Simulation summary

Cu2NiCo2 (space group R3m), -1.5% biaxial strain parallel to (0001), zero out-of-plane strain
functional: GGA-PBEsol
average nearest-neighbour interatomic distance: 2.415 angstrom
d_min(Cu–first shell): 2.432 angstrom
first-shell Cu bond distance (max.): 2.518 angstrom

Ag2Cu3Se4 (space group P-43m), +1.6% biaxial strain in the (001) plane
functional: GGA-PBEsol
strain energy per atom: 1.552 meV/atom
average in-plane stress (tensile positive): 0.760 GPa

SnO (space group Pmn21), +1% uniaxial deformation along [001]
functional: PBE+D3(BJ)
cell volume per atom: 19 A^3/atom
experiment: unstrained SnO (P4/nmm): volume 17.48 Å³/atom (diffraction)

MnVC2 (space group P-6m2), -3% uniaxial strain along [0001], other dimensions held
functional: MACE-MPA-0 (machine-learned potential)
strain energy per atom: 13.81 meV/atom
uniaxial stress σ (positive in tension): -17.72 GPa

In2Ga3AlSb6 (space group P3m1)
functional: PET-OMAD-S+D3(BJ) (machine-learned potential)
ΔH_f: 0.0 eV/atom

R8 Ge
functional: PW91
cell volume per atom: 22 A^3/atom
experiment: Ge (Fd-3m): volume 22.63 Å³/atom (diffraction)

Ga2La (space group P6/mmm), (0001)-plane biaxial strain: +1.5%
functional: PET-OMat-S (machine-learned potential)
cell volume per atom: 25 A^3/atom
experiment: unstrained Ga2La (P6/mmm): volume 23.72 Å³/atom (293 K, diffraction)

ScLaO3 (space group P3m1), P = 4.5 GPa
functional: GGA-PBEsol
calculated min. direct gap: 3.914 eV
experiment: ScLaO3 (Pnma) at ambient pressure: band gap 6.0 eV (onset of optical conductivity)

ordered Na0.5Li0.5YS2 (space group Cm)
functional: GGA-PBEsol
cell volume per atom: 21 A^3/atom

KNa5NiO4 (space group Cc)
functional: PBE+U
cell length a: 7.819 angstrom
b: 13.43 angstrom
cell parameter along the c axis: 6.094 angstrom
β (conventional cell): 91.80 degrees

ordered In0.5Ga0.5S (space group R3m), (0001)-plane biaxial strain: +2%
functional: DFT-LDA
average electron effective mass: 0.11 m_0

Hf2PbSrO6 (space group P4/nbm)
functional: MACE-MPA-0 (machine-learned potential)
ΔH_f: -3.1 eV/atom

ordered Si0.5Ge0.5 (space group P3m1), P = 2 GPa
functional: GGA-PBEsol
cell volume per atom: 21 A^3/atom

Sn2CGe (space group P-4m2), P = 2 GPa
functional: GGA-PBEsol
remark: without LO-TO splitting
ω_max(Γ): 488 cm^-1

ScLiSTe (space group Pmm2), (001)-plane biaxial strain: -1%
functional: GGA-PBEsol
softest optical mode frequency at q = 0 (negative if unstable): 81.30 cm^-1

α-Si3N4
functional: SCAN
remark: doubtful: it includes the strain energy of another functional's geometry
ΔH_f: -1.3 eV/atom
experiment: formation enthalpy -828.7 kJ/mol (powder, 298.15 K, fluorine combustion calorimetry)